Relaxed structures from a DFT study of interstitial As in InP (F-43m)

They can include metastable forms and reference structures, such as a clean host or a free molecule. Learned potentials proposed many of the starting structures, and made any amorphous part.

A periodic cell (AsIn27P27, charge +1), relaxed in r2SCAN+rVV10 with forces of up to 0.13 eV/Å left:
55
Lattice="-8.8286 0 8.8286 0 8.8286 8.8286 -8.8286 8.8286 0" pbc="T T T"
In -5.753 5.771 0.062
In -2.716 2.726 0.208
As -9.549 9.552 2.211
In -5.909 2.949 2.965
In -8.797 5.872 2.961
P -4.428 4.436 4.398
P -7.357 7.375 4.404
P -10.295 10.282 4.424
In -8.791 2.95 5.847
In -2.99 2.999 5.902
In -5.896 5.911 5.863
In -14.68 8.826 5.909
In -8.814 8.828 5.893
In -8.82 14.71 5.903
In -11.699 5.773 6.006
In -5.759 11.733 6
P -7.36 4.436 7.331
P -4.427 7.385 7.328
P -10.283 7.37 7.37
P -13.218 10.306 7.372
P -7.36 10.307 7.362
P -10.296 13.247 7.369
In -5.859 2.998 8.773
In -8.797 5.924 8.816
In -2.976 5.912 8.786
In -11.744 8.839 8.845
In -5.914 8.82 8.812
In -8.824 11.774 8.836
P -10.258 4.489 10.327
P -7.331 7.343 10.324
P -13.217 7.368 10.306
P -16.167 10.28 10.296
P -10.274 10.295 10.316
P -4.481 10.265 10.334
P -13.221 13.247 10.294
P -7.35 13.227 10.307
P -10.261 16.179 10.33
In -11.77 5.921 11.788
In -14.694 8.826 11.775
In -8.807 8.825 11.778
In -11.751 11.775 11.766
In -14.686 14.712 11.77
In -8.717 3.252 11.871
In -3.241 8.746 11.889
P -13.225 10.306 13.228
P -10.279 13.23 13.238
P -10.261 7.34 13.253
P -7.324 10.263 13.261
P -16.025 13.279 13.392
P -13.255 16.034 13.399
In -11.77 8.819 14.669
P -10.248 10.261 16.103
P -16.018 16.032 16.162
P -13.063 13.082 16.353
In -8.699 8.741 17.349

A periodic cell (AsIn27P27, atomic moments summing to 0.5 μB), relaxed in r2SCAN+rVV10 with forces of up to 0.33 eV/Å left:
55
Lattice="-8.8286 0 8.8286 0 8.8286 8.8286 -8.8286 8.8286 0" pbc="T T T"
In -5.781 5.754 0.118
In -8.83 11.717 2.901
P -4.389 4.395 4.393
P -7.337 7.345 4.376
P -10.298 10.243 4.357
In -5.754 0.288 5.777
In -8.823 3.029 5.845
In -0.119 5.747 5.786
In -11.756 11.718 5.823
In -5.851 5.901 5.85
In -8.817 8.819 5.85
P -7.335 4.447 7.334
P -10.293 7.344 7.328
P -4.376 7.345 7.339
P -7.334 10.261 7.332
P -10.341 13.129 7.325
P -13.187 10.368 7.403
P -8.138 15.629 8.137
In -5.844 3.039 8.825
In -8.819 5.901 8.816
In -11.744 8.816 8.803
In -5.853 8.82 8.815
In -8.799 11.742 8.799
In -2.901 11.721 8.828
In -11.721 14.7 8.795
In -8.841 0.204 8.851
P -10.248 16.166 10.247
P -10.274 4.395 10.276
P -7.331 7.344 10.291
P -13.213 7.357 10.294
P -4.358 10.245 10.296
P -16.103 10.346 10.28
P -10.279 10.281 10.288
P -7.32 13.13 10.341
P -13.199 13.278 10.311
In -11.746 5.862 11.748
In -11.75 11.763 11.749
In -8.795 14.699 11.718
In -11.724 17.542 11.722
In -14.696 8.831 11.758
In -8.799 8.815 11.75
In -5.821 11.717 11.758
In -14.711 14.708 11.787
P -10.289 7.354 13.218
P -13.222 10.298 13.227
P -7.39 10.357 13.2
P -16.204 13.157 13.18
P -10.304 13.273 13.199
P -13.213 16.19 13.207
In -11.755 8.829 14.697
In -14.708 11.767 14.704
In -11.787 14.708 14.699
As -15.286 15.634 15.29
P -10.276 10.341 16.111
P -13.177 13.16 16.198
